Simulation summary

compound & symmetry & functional & remark & result & experiment \\
\hline
orthorhombic Sr2ScInTe5 & Cmc2_1 & r2SCAN+rVV10 & - & mean Bader basin volume (Sr) 20.9 Å³; mean Bader basin volume (Sc) 12.3 Å³; mean Bader basin volume (In) 22.3 Å³; mean Bader basin volume (Te) 44.0 Å³ & - \\
Ba2ZrSeS3 & Immm & r2SCAN+rVV10 & - & mean Bader charge (Ba) 1.52 e; mean Bader charge (Zr) 2.16 e; mean Bader charge (Se) -1.22 e; mean Bader charge (S) -1.33 e & - \\
Bi2O3 & P42/nmc & DFT-r2SCAN & - & calculated least direct gap 2.07 eV; calculated band gap with spin-orbit coupling 1.71 eV & Bi2O3 (phase not stated): band gap 2.8 eV (n-type); Bi2O3 (β, tetragonal, P-421c): band gap 2.58 eV \\
monoclinic Rb3TbEr2S6 & C2/m & r2SCAN+rVV10 & - & mean Bader basin volume (Rb) 26.9 Å³; mean Bader basin volume (Tb) 16.2 Å³; mean Bader basin volume (Er) 15.0 Å³; mean Bader basin volume (S) 32.0 Å³ & - \\
cubic PtZnIn & F-43m & DFT-r2SCAN & - & unscreened plasma energy of free electrons 7.98 eV; lowest plasmon 10.03 eV; plasmonic quality −ε1/ε2 at 633 nm 2.6; sunlight absorbed by an opaque piece 21 %; daylight through a 10 nm film 41 %; mean interband ε2 from 800 to 2500 nm 27 & - \\
Ra2PCl & R-3m & r2SCAN+rVV10 & - & distance to the next valence band 0.00 eV & - \\
cubic DyTl & Pm-3m & DFT-r2SCAN & - & states at Fermi level with spin-orbit coupling 0.68 per eV per atom & - \\
rhombohedral ordered YSe0.5S0.5 & R-3m & DFT-r2SCAN & - & shear modulus 43.4 GPa; Young's modulus 112 GPa; Poisson ratio 0.29; density 5.31 g/cm³; hydrostatic bulk modulus 88.3 GPa; universal anisotropy index 2.4 & - \\
monoclinic Cs2LaNp3O12 & C2/m & r2SCAN+U & - & electrons per atom (filled shells, Cs 5p) 6.0; band centre from the valence band top (filled shells, Cs 5p) -6.73 eV; electrons per atom (filled shells, La 5d) 1.0; band centre from the valence band top (filled shells, La 5d) -2.79 eV; electrons per atom (filled shells, La 4f) 0.2; band centre from the valence band top (filled shells, La 4f) -1.71 eV & - \\
cubic NbSi & P2_13 & DFT-r2SCAN & - & unscreened plasma energy of free electrons 3.94 eV; lowest plasmon 19.77 eV; sunlight absorbed by an opaque piece 46 %; daylight through a 10 nm film 23 %; mean interband ε2 from 800 to 2500 nm 33 & - \\
SrNiGe3 & I4mm & DFT-r2SCAN & - & colour CIELAB (L*) 79; colour CIELAB (a*) -2; colour CIELAB (b*) 1; colour CIELAB (C*) 2 & - \\
monoclinic Swarts reagent & C2/m & r2SCAN+rVV10 & - & volume 16 Å³/atom & SbF3 (Ama2): volume 16.76 Å³/atom (diffraction) \\
cubic YScZnAl & F-43m & DFT-r2SCAN & metallic, and in good metals electrons carry most of the heat & electronic thermal conductivity by Wiedemann Franz at 300 K 26 W/(m K); bulk over shear modulus 1.55; longitudinal sound speed 5.50 km/s; transverse sound speed 3.24 km/s; mean sound speed 3.59 km/s; Debye temperature 387 K; minimum lattice thermal conductivity 0.88 W/(m K) & - \\
Mn2CoRh & Imm2 & DFT-r2SCAN & - & largest spin moment within a sphere 3.66 μB & - \\
C3H4KN3O4 & C2/m & r2SCAN+rVV10 & - & energy of formation -0.9 eV/atom & - \\
rhombohedral Sc2Ag2C & R-3m & DFT-r2SCAN & - & mean interband ε2 from 800 to 2500 nm 32 & - \\